DFT results

[PBEsol] zinc-blende gallium phosphide (space group F4̄3m): theoretical minimum direct band gap = 1.812 eV; vs expt.: smallest direct gap = 2.78 eV (zincblende, 300 K, at zone centre)
[PBEsol0] Cd1 Mn1 Te2 (space group P3m1), at 1.5 GPa: theoretical band gap = 2.34 eV; vs expt.: Cd1 Mn1 Te2 (alloy, F-43m) at ambient pressure: band gap = 2.1 eV (293 K, optical absorption edge)
[HSE06@PBE] ordered W₀.₅Mo₀.₅Te₂ (space group P3̄m1): theoretical minimum direct band gap = 1.452 eV
[r2SCAN] BaCaNb2O6 (space group P4/mmm), +2.25% uniaxial strain along [100], other dimensions held: D(E) averaged from about 0.2 eV below to about 0.2 eV above EF = 0.257 states/eV per atom, strain energy = 6.404 meV per atom, uniaxial stress σ (positive in tension) = 6.837 GPa